Calculated properties

compound & space group & system & method & remark & highest zone-center phonon [cm⁻¹] & expt. \\
\hline
urea (CH4N2O) & P-421m & at 6 GPa & LDA & without LO-TO splitting & 3375 & CH4N2O (P-421m): highest zone-centre phonon = 3453 cm⁻¹ (film, FTIR transmission) \\